1. VAlBi (space group P3112): DFT (LDA) (remark: doubtful) volume 17.6 Å³/atom
2. Cs2GeI6 (space group Fm-3m), (111) surface, 19.6 Å film: HSE06+D3(BJ) calculated band gap 0.23 eV
3. Mg4Ni3 (space group C2/m): PET-OMat-S (machine-learned potential) volume 16.3 Å³/atom
4. rhombohedral CrCl3, sheet, number of layers: 1: DFT (LDA) net moment 0.75 μB/atom
5. Mg2TiSiO6 (space group R3), neutral Ti vacancy defect, 40-atom simulation cell, with respect to the elemental phases: DFT-PBEsol defect formation energy 14.59 eV
6. perovskite YCrO3(001), t_film = 5.2 Å: PET-OMat-S (machine-learned potential) (remark: not the ground state) surface energy 1.50 J/m2
7. HfPbSi4N8 (space group R3m): DFT (LDA) calculated band gap 0.22 eV
8. CoSi (space group Pnma): PBE+rVV10L density of states within about 0.4 eV of the Fermi level 0.553 states/eV per atom
9. WS2 (space group P63/mmc), sheet, 4-layer-thick film: HSE06@PBE ionization energy 5.27 eV; vs lab value: WS2 (R3m): ionisation energy = 5.74 eV (film, 1 layer)
10. NbHfSe2Te2 (space group P2/m): rev-vdW-DF2 volume 25.6 Å³/atom
11. half-Heusler HfPtGe (space group F-43m): PET-MAD-S 1.6 (machine-learned potential) lowest optical phonon at the zone centre (negative if imaginary) 166.6 cm⁻¹
12. GeSb2Te4 (space group R-3m), neutral Te-on-Ge antisite defect, simulation box of 28 atoms: DFT-PBE (remark: doubtful: the average over energy may be far from the value at the Fermi level itself, and can even change the other way) density of states within about 0.4 eV of the Fermi level 0.489 states/eV per atom
13. ordered Hf0.5Zr0.5N (space group P-1), Pb substitutional on Zr, substituted fraction x = 1/8: DFT (r2SCAN) lattice constant a 3.243 Å, lattice constant b 5.614 Å, lattice constant c 5.670 Å, mean distance from the doped site to its 6 nearest neighbours 2.486 Å, change in volume per atom 2.699 %
14. ZrSe2, sheet: DFT-PBEsol ionization energy 5.54 eV
15. ordered AlSe0.75S0.25 (space group P3m1), Ge substitutional on Al (site 4 of 4), substituted fraction x = 1/16: MACE-MPA-0+D3(BJ) (machine-learned potential) substitution energy 0.88 eV
16. CrGeTe2 (space group Pnnm): DFT (LDA) net moment 1.00 μB/atom
17. InGaZnO4 (space group R3m), neutral In-on-Ga antisite defect, 28-atom simulation cell, with respect to the elemental phases: DFT-PBE defect formation energy 1.25 eV
18. 3R-MoSe2, sheet, 2-layer-thick film: HSE06@PBE (remark: doubtful) electron affinity 3.51 eV
19. L11 NiCu(11-20) (space group R-3m), t_film = 6.2 Å: DFT-PBEsol (remark: doubtful) net moment 0.17 μB/atom
20. Sn3S4Se2 (space group Cm): PBE+D3(BJ) hole mass (harmonic mean over directions) 1.112 m_e
21. CdCl2 (space group R-3m), sheet, 5-layer-thick film: r²SCAN+D3(BJ) electron affinity 4.15 eV
22. Sb2InP3 (space group P-6m2), (11-20) surface, 7.0 Å film: DFT-PBE work function 4.49 eV
23. Ru2Al3(001) (space group I4/mmm), t_film = 21.4 Å: optB86b-vdW (remark: doubtful: it includes the strain energy of another functional's geometry) surface energy 1.51 J/m2
24. Ba3SrCo4O12 (space group Pm), Fe substitutional on Co (site 1 of 4), 12.5% Fe doping: DFT (r2SCAN) density of states within about 0.4 eV of the Fermi level 0.320 states/eV per atom, spin polarisation near the Fermi level -92.23 %, net spin moment of the cell 9 μB, largest spin moment on one atom 2.099 μB
25. Au3Mg2(0001) (space group P-3m1), t_film = 16.8 Å: DFT (r2SCAN) work function 3.42 eV
26. ordered Zr0.5Ti0.5Si2(010) (space group Amm2), t_film = 3.6 Å: DFT-PBEsol surface energy 2.23 J/m2
27. Ni3Si (space group Pm-3m), (111) surface, 4.0 Å film: DFT-PBEsol (remark: doubtful: it includes the strain energy of another functional's geometry) surface energy 2.20 J/m2
28. anhydrite II (CaSO4), (100)-oriented surface, t_film = 7.0 Å: DFT (r2SCAN) calculated smallest direct gap 6.542 eV
29. ordered Mg0.5Cd0.5Ag (space group Fm-3m), neutral Mg-on-Cd antisite defect, 32-atom simulation cell, with respect to the elemental phases: SevenNet-l3i5 (machine-learned potential) defect formation energy -0.26 eV
30. K2S3(100) (space group Cmc21), t_film = 11.0 Å: DFT-PBE surface energy 0.23 J/m2
31. CdTe, (10-10) film, approximately 12 Å thick, with S on the outermost Te sites: revTPSS electron affinity 4.23 eV
32. Au4In3Sn (space group Pmm2), Ag substitutional on Au (next to 2 Au, 3 In and 4 Sn), 25% Ag doping: DFT-PBE lattice constant a 3.766 Å, lattice constant b 4.383 Å, lattice constant c 10.72 Å, mean distance from the doped site to its 9 nearest neighbours 2.978 Å, change in volume per atom 0.029 %